First-principles data

Within GGA-PBEsol, triclinic Y13C62 (P-1) is found to have a cell volume per atom of 11 Å^3/atom. tetragonal Y3CsN3 (I4/mmm) (no spin) was studied in r2SCAN+rVV10, where its cell volume per atom equals 27 Å^3/atom. rhombohedral Pb2Tl2S3 (R-3m) was studied in r2SCAN+rVV10, where its cell volume per atom equals 28 Å^3/atom. Ba2AlNbO6 (Fm-3m) was studied in r²SCAN, where its cell volume per atom equals 13 Å^3/atom. Within r²SCAN, Mg2Ti3N2 (P63/mmc) is found to have a cell volume per atom of 14 Å^3/atom. monoclinic ScBe3Zn3Mg2LiSe10 (Pm) was studied in r²SCAN, where its cell volume per atom equals 20 Å^3/atom. tetragonal Ba3Li2H4OCl2 (I4/mmm) was studied in r²SCAN, where its cell volume per atom equals 18 Å^3/atom. trigonal AlFe2 (P-3m1) was studied in r²SCAN, where its cell volume per atom equals 12 Å^3/atom. In the lab, ScVO4 (I41/amd) shows a volume of 11.79 Å³/atom (296 K, diffraction). Within r2SCAN+U, monoclinic scandium orthovanadate (ScVO4) (P2/c) is found to have a cell volume per atom of 10 Å^3/atom. tetragonal ordered Cs0.5Li0.5Al2SbTe2 (I-4m2) was studied in r2SCAN+rVV10, where its cell volume per atom equals 32 Å^3/atom. Within r2SCAN+rVV10, trigonal Ga2PtNi2La5Si3BrF (P-3m1) is found to have a cell volume per atom of 22 Å^3/atom. tetragonal TiZnNa2S4 (I-4) was studied in r²SCAN, where its cell volume per atom equals 24 Å^3/atom.